Calculated properties

When UAs (P63/mmc, hexagonal) (started as wurtzite) is calculated with LDA, the V/N is 28.2 A^3/atom. In the lab, UAs (Fm-3m) shows a volume of 23.96 Å³/atom (diffraction).

We ran r2SCAN on Lu2SSe2 (Immm, orthorhombic) (-1% uniaxial strain along [001]) and found that its V/N is 25.8 A^3/atom.

When Co2CuAl4 (C2/m, monoclinic) is calculated with r2SCAN, the V/N is 13.5 A^3/atom.

We ran r2SCAN on Nb6WFe (Amm2, orthorhombic) and found that its V/N is 16.7 A^3/atom.